DFT results

crystal	symmetry	system	functional	remark	highest-frequency Γ mode without LO–TO splitting [cm-1]	experiment
SrLiAs	P6$_{3}$/mmc	-	DFT-r2SCAN	without LO-TO splitting	387	-
SrCaSn	F-43m	-	DFT-HSE06	without LO-TO splitting	150	-
Al$_{3}$N$_{2}$P	P3m1	-	DFT-HSE06	without LO-TO splitting	746	-
BaMoN$_{2}$	P4/nmm	on the lattice of BaSnN2	PET-MAD-S 1.6 (machine-learned potential)	without LO-TO splitting	816	-
ZrMoS4	Pm	+3% biaxial strain in the (001) plane	r²SCAN+D3(BJ)	without LO-TO splitting	382	-
NiCo5	P2/m	on the lattice of NiCu5	PET-OMat-S (machine-learned potential)	without LO-TO splitting	226	-
ZrRuS	F-43m	-	PET-OMat-S (machine-learned potential)	without LO-TO splitting	232	-
ordered In$_{0.5}$Al$_{0.5}$N	R3m	-1.6% biaxial strain in the (10-10) plane	DFT-PBEsol	without LO-TO splitting	742	-
InSiTe$_{2}$S	C2	-	PET-OMat-S+D3(BJ) (machine-learned potential)	without LO-TO splitting	528	-
SiGe	Fmmm	at 1 GPa	Tersoff (force field)	doubtful: it relaxed to a cell whose proportions differ from the given one's by over 8%; without LO-TO splitting	536	Si0.5Ge0.5 (diamond-type random alloy, Fd-3m): highest zone-centre phonon = 490 cm⁻¹ (film, 300 K, Raman scattering)
La$_{2}$YFe$_{3}$Si$_{6}$	C2/m	-	DFT-PBEsol	without LO-TO splitting	388	-
TaNiSi	F$\bar{4}$3m	+2% biaxial strain in the (001) plane	DFT-PBEsol	without LO-TO splitting	321	-